Calculated properties

SnGeSi2O8 (#5) (+1.6% [100] uniaxial strain) was studied in r2SCAN meta-GGA, where its longest Si–X distance (X = first-shell neighbor) equals 1.627 Å.

Cs6OCl4 (R-3c) (+2% biaxial strain in the (0001) plane) was studied in DFT (PBE), where its strain perpendicular to the (0001) plane equals -1.051 %.

Within DFT (PBEsol), SrPbRu2O6 (I-42m) (+2% biaxial strain in the (110) plane, other dimensions held) is found to have a mean nearest-neighbor separation of 2.111 Å, a shortest bond length from O to its first coordination sphere of 1.980 Å and a longest O–X distance (X = first-shell neighbor) of 2.027 Å.

Within PBEsol+D3(BJ), AlBiO3 (#160) (at 5 gigapascals) is found to have a hole conductivity effective mass (directional harmonic mean) of 1.384 mₑ.

Pt3Co2Si10 (#139) was studied in revTPSS, where its N(E) within ~0.4 eV of E_F equals 0.187 states/eV per atom.

Sn6Y3N11 (#100) (in the Y3Ge6N11 lattice) was studied in r2SCAN meta-GGA, where its calculated E_gap equals 1.24 eV.

NaAgClBr (R3m) (+3% biaxial strain in the (0001) plane) was studied in DFT (PBE), where its static dielectric constant equals 12.9.

LaLi4Rb (#191) was studied in DFT (PBEsol), where its N(E) within ~0.2 eV of E_F equals 0.869 states/eV per atom.

CuCl2 (#225) was studied in DFT-LDA (remark: doubtful: the reference from which the result counts may be unsound), where its ΔE (vs. P21/c phase) equals 339.2 meV atom⁻¹.

Ta2LiKO6 (#146) (at 3 gigapascals) was studied in SevenNet-l3i5+D3(BJ) (machine-learned potential), where its V/N equals 12.0 A^3/atom.

When As (R-3m) is measured, the volume is 21.53 Å³/atom (diffraction). simple cubic As was studied in DFT (PBE), where its V/N equals 20.4 A^3/atom.

Within r2SCAN meta-GGA, Ni3Pt (#12) (FM) is found to have a N(E) within ~0.4 eV of E_F of 0.907 states/eV per atom, a spin polarization around the Fermi energy of -63.22 % and a largest local spin magnetic moment μ_spin of 0.948 Bohr magnetons.

In the lab, BaZr0.5Sn0.5O3 (alloy, Pm-3m) shows a band gap of 4.2 eV (UV-vis diffuse reflectance at room temperature). SnZrBa2O6 (#123) was studied in DFT (PBE), where its calculated E_gap equals 1.58 eV.

WMoS2Se2 (P3m1) was studied in GFN1-xTB (tight binding), where its frequency of the lowest Γ-point optical mode (negative values denote imaginary frequencies) equals 13.73 cm^-1.

Within DFT (PBE), ZnPbTe2 (#160) (in the HgZnTe2 lattice) (remark: doubtful) is found to have a N(E) within ~0.2 eV of E_F of 0.070 states/eV per atom.

Within r2SCAN meta-GGA, Co3Fe3B4O12 (#146) is found to have a calculated lowest unoccupied minus highest occupied band energy on the Brillouin-zone sampling grid (can exceed the band gap, 0 if smaller than 0.1 eV) of 0.83 eV.